Computed values

Compound	Space group	Functional	Result	lab value
PbZnSn₂Cl₈	No. 2	r²SCAN shifted to the HSE06 gap + SOC	direct absorption edge (α = 1 μm⁻¹) 3.32 eV; theoretical optical absorption onset relative to Eg 0.08 eV; direct absorption edge (α = 10 μm⁻¹) 3.50 eV; direct-transition absorption coefficient α(589 nm) 0.00 per μm; η_max of an ideal 0.5 μm thick solar cell (direct transitions only) 2.0 %	-
calcium thioaluminate (CaAl₂S₄)	No. 66	HSE06	theoretical lowest direct bandgap 4.88 eV; theoretical band gap with SOC 4.84 eV	CaAl2S4 (Fddd): optical gap 4.83 eV (at 13 K, by optical absorption, on a single crystal), band gap 4.83 eV (single crystal, 13 K, optical absorption)
Sc₃RhIr₂Sn₃	No. 189	r2SCAN	EFG Vzz (Sc) 2.61 ×10²¹ V/m²; (Vxx − Vyy)/Vzz at the Sc site 0.44; Sc NQCC (absolute value) 13.9 MHz; highest NQR transition frequency for Sc 2.92 MHz; EFG Vzz (Rh) 8.92 ×10²¹ V/m²; (Vxx − Vyy)/Vzz at the Rh site 0.00	-
Li₂HgGeSe₄	No. 121	r²SCAN+rVV10 shifted to the HSE06 gap	static index of refraction (electronic only) 2.54; electronic contribution to the dielectric constant 6.45; index of refraction at 589 nm 2.91; Δn (long-wavelength limit) 0.086; optical anisotropy Δn (589 nm) 0.125; direct absorption edge (α = 1 μm⁻¹) 1.98 eV	-
La₂Co₃Ru	No. 8	r2SCAN	DOS at the Fermi level 0.74 per eV per atom	-
LaMnCoGe2	I-4m2	r2SCAN	EFG Vzz (La) -1.43 ×10²¹ V/m²; (Vxx − Vyy)/Vzz at the La site 0.00; La NQCC (absolute value) 7.12 MHz; highest NQR transition frequency for La 1.53 MHz; EFG Vzz (Mn) -0.70 ×10²¹ V/m²; (Vxx − Vyy)/Vzz at the Mn site 0.00	-
Ta₆VFe₅	No. 65	r2SCAN	E_form -0.03 eV per atom	-
PtAlTeO₆	No. 102	r2SCAN	number of electrons in occupied 5p states per Te atom 1.5; centre of gravity of the occupied Te 5p states with respect to the Fermi energy -8.08 eV; number of electrons in occupied 2p states per O atom 4.9; centre of gravity of the occupied O 2p states with respect to the Fermi energy -5.59 eV	-
CaLu₂S₄	No. 62	r2SCAN	number of electrons in occupied 5d states per Lu atom 1.8; number of electrons in occupied 4f states per Lu atom 14; occupied Lu 4f band center relative to the valence band maximum -3.94 eV; number of electrons in occupied 3p states per S atom 4.9; occupied S 3p band center relative to the valence band maximum -2.11 eV	-
SrLa₂AlO	No. 123	r²SCAN+rVV10	Sr 4d projected DOS at the Fermi level (states/eV per Sr atom) 0.35; La 5d projected DOS at the Fermi level (states/eV per La atom) 0.69; La 4f projected DOS at the Fermi level (states/eV per La atom) 0.068; Al 3p projected DOS at the Fermi level (states/eV per Al atom) 0.045; O 2p projected DOS at the Fermi level (states/eV per O atom) 0.013	-
MgZr₅P₆	No. 12	r2SCAN	reflectance at 450 nm 37 %; reflectance at 550 nm 37 %; reflectance at 633 nm 35 %; reflectance at 650 nm 35 %	-
Ti3PO2	P-3m1	r2SCAN	DOS at the Fermi level 0.49 per eV per atom	-